Calculated properties

Crystal & Symmetry & System & Method & Computed bandgap [eV] & experimental value \\
\hline
FeCu₂Co₂Pt₄ & Cm & - & r2SCAN meta-GGA & 0.00 & - \\
Sc₅S₂ (001) surface & C2/c & t_film = 12.4 Å & HISS & 0.00 & - \\
Hf2TiCrC4 & C2/m & - & HSE06 hybrid DFT & 0.00 & - \\
MgZn₂O₃ (10-10) surface & P-3m1 & t_film = 10.4 Å & HSE06 hybrid DFT & 1.35 & MgZn2O3 (alloy, P63mc): band gap 3.99 eV (film, optical transmission) \\
CaAgF₃ (11-20) surface & R3c & t_film = 5.9 Å & r2SCAN meta-GGA & 3.06 & - \\
Cd2Si2AsP3 & C2 & - & HISS & 2.17 & - \\
double perovskite CaHe₂ZrF₆ (110) surface & - & t_film = 6.0 Å & HSE06 hybrid DFT & 8.83 & - \\
NbCrTe₅ (010) surface & P2₁/m & t_film = 5.7 Å & HSE06 hybrid DFT & 0.36 & - \\